First-principles data

1. Hf1 Pd3 in R-3m: DFT (r2SCAN) average volume per atom 16 Å³/atom [measured: Hf1 Pd3 (P63/mmc): volume = 15.57 Å³/atom (diffraction)]
2. O1 Zr2 in Pnnm: hybrid DFT (HSE06) (remark: doubtful: it includes the strain energy of another functional's geometry) formation energy per atom -1.9 eV atom⁻¹
3. (010) Ga2 S1 Se2 surface in Cm, 9.4 Å thick film: hybrid DFT (HSE06) EA 3.5 eV
4. Ba1 Co1 O1 S1 in P2₁/m, substitutional As impurity at the S site (AsS), site fraction 1/8: r2SCAN0 calculated max. energy gap near EF 2.461 eV, calculated E_LUMO − E_HOMO 2.461 eV, total spin magnetic moment of the cell 1 Bohr magnetons, maximum site-projected spin moment 2.567 Bohr magnetons [measured: undoped Ba1 Co1 O1 S1 (Cmcm): band gap = 1.3 eV (single crystal, 295 K, optical conductivity from reflectance)]
5. As4 Au4 Bi3 Pd4 Sb1 Sr4 in I4mm: DFT (PBEsol) formation energy per atom -0.6 eV atom⁻¹
6. TiS in P63/mmc: PBEsol+DMFT largest lasting magnetic moment of any d shell in the paramagnetic regime 0.196 Bohr magnetons, highest instantaneous on-site magnetic moment of the d electrons 1.622 Bohr magnetons, effective mass enhancement 1.289
7. LiSr2Fe2N3 in C2/c, neutral Sr vacancy, 32-atom cell, from the pure elements: MS-PBEl (remark: doubtful: it includes the strain energy of another functional's geometry) energy of formation 2.5 eV
8. Bi4 Cd1 Hf4 Mg3 in Amm2: DFT (r2SCAN) average volume per atom 24 Å³/atom
9. AuGaSe2 in P42/m, I substituting for Se, 1 in 16: hybrid DFT (HSE06) calculated max. energy gap near EF 2.420 eV, calculated E_LUMO − E_HOMO 0.570 eV, total spin magnetic moment of the cell 1 Bohr magnetons, maximum site-projected spin moment 0.147 Bohr magnetons
10. ScIn3Ga4N8 in Pm, C substituting for N (site 8 of 8), 1 in 16: DFT (LDA) (remark: doubtful: it includes the strain energy of another functional's geometry) substitution energy E_sub 4.0 eV
11. Al2 Ga1 In1 P4 in Amm2, substitutional Pb impurity at the In site (PbIn), site fraction 1/4: hybrid DFT (HSE06) (remark: doubtful: it includes the strain energy of another functional's geometry) substitution energy E_sub 2.1 eV
12. Ca3SiO in Imma, Hf substituting for Ca (10-fold site), 1 in 18: DFT (PBEsol) (remark: doubtful) total spin magnetic moment of the cell 0.476 Bohr magnetons, maximum site-projected spin moment 0.101 Bohr magnetons
13. (10-10) Ni1 P2 W1 surface in P6₃/mmc, 5.7 Å thick film: DFT (r2SCAN) specific surface energy 1.9 J m-2
14. La6Ir2PtNi in R3, neutral Ir vacancy (next to 6 La and 1 Ni), 30-atom cell, from the pure elements: hybrid DFT (HSE06) (remark: doubtful: it includes the strain energy of another functional's geometry) energy of formation 1.8 eV
15. S8 Ta1 V4 in C2/m: DFT (r2SCAN) formation energy per atom -1.2 eV atom⁻¹
16. Au1 Bi1 Ca1 in Cmc2₁, substitutional Cd impurity at the Au site (CdAu), site fraction 1/8: rev-vdW-DF2 mean density of states in a window of roughly ±0.4 eV centred on EF 0.341 states/eV per atom
17. Hg1 S3 Se1 Zn3 in R3m: r2SCAN+SOC calculated bandgap 1.1 eV
18. ZrTiN2 in P4mm, C substituting for N (site 3 of 6), 1 in 24: DFT (PBEsol) substitution energy E_sub 2.0 eV
19. S1 Se7 Ta1 W3 in Cm, neutral Se vacancy (VSe) (site 6 of 7), 24-site supercell: r2SCAN+rVV10 average outward displacement of the defect's nearest neighbors -0.055 angstrom
20. (11-20) Al1 Pt1 Sr2 surface in R3m, 10.8 Å thick film: DFT (r2SCAN) specific surface energy 0.7 J m-2
21. C4 N4 Ta1 Zr7 in Pm: BEEF-vdW mean density of states in a window of roughly ±0.4 eV centred on EF 0.323 states/eV per atom
22. Rh2 Y2 Zn1 in Immm: DFT (r2SCAN) average volume per atom 20 Å³/atom
23. Al11 Hf5 in P4mm, neutral Al vacancy (VAl) (site 4 of 7), 32-atom simulation cell, Hf-rich chemical potentials: PET-OMAD-S (machine-learned potential) energy of formation 1.0 eV
24. Ag2Mo2O7 in P-1: hybrid DFT (HSE06) (remark: doubtful: this method may have relaxed the cell to another structure than the given one) unit-cell parameter a 6.037 angstrom, lattice constant b 7.682 angstrom, c 7.699 angstrom [measured: a = 6.095, b = 7.501, c = 7.681 Å (single crystal, single-crystal XRD, on the paper's own axes)]